{"formula": "(010)-oriented InGaAlAs3 surface", "sg": "Imm2", "case": "8.2 Å thick layer", "xc": "GGA-PBEsol", "ionization energy [eV]": 5.03}
{"formula": "BiTaO4", "sg": "I41/amd", "case": "(110) surface, 5.3 Å film", "xc": "revPBE", "ionization energy [eV]": 7.23}
{"formula": "(100)-oriented CsNa2BO3 surface", "sg": "Pmmn", "case": "11.7 Å thick layer", "xc": "HSE06@PBE", "ionization energy [eV]": 5.36}
{"formula": "(11-20)-oriented wurtzite CdS surface", "case": "6.3 Å thick layer", "xc": "PBE0@PBE", "ionization energy [eV]": 7.13, "observed": "CdS (P63mc): ionisation energy = 7.26 eV (photoemission)"}
{"formula": "(11-20)-oriented Ca2NCl surface", "sg": "R-3m", "case": "9.0 Å thick layer", "xc": "HSE06@PBE", "ionization energy [eV]": 3.56}
{"formula": "(110)-oriented chalcopyrite CuGaSe2 surface", "sg": "I-42d", "case": "4.0 Å thick layer", "xc": "DFT-LDA", "ionization energy [eV]": 5.60}
{"formula": "(11-20)-oriented Ga2NAs surface", "sg": "R3m", "case": "7.2 Å thick layer", "xc": "PBE+D3(BJ)", "ionization energy [eV]": 4.54}
{"formula": "(10-11)-oriented α-quartz GeO2 surface", "sg": "P3_221", "case": "10.5 Å thick layer", "xc": "GGA-PBEsol", "ionization energy [eV]": 7.62}
{"formula": "vacancy-ordered double perovskite Cs2PbCl6", "sg": "Fm-3m", "case": "(110) surface, 7.7 Å film", "xc": "GGA-PBE", "ionization energy [eV]": 7.29}
{"formula": "(100)-oriented KLaHf2O6 surface", "sg": "I-42m", "case": "8.5 Å thick layer", "xc": "r2SCAN+D3(BJ)", "ionization energy [eV]": 6.14}
{"formula": "(110)-oriented 3C-GaP surface", "case": "7.7 Å thick layer", "xc": "GGA-PBEsol", "ionization energy [eV]": 5.37, "observed": "ionisation energy = 5.98 eV (single crystal, (110) face, 1x1 surface)"}
{"formula": "Bi3SbSe4Te2", "case": "sheet", "xc": "WC", "ionization energy [eV]": 5.89}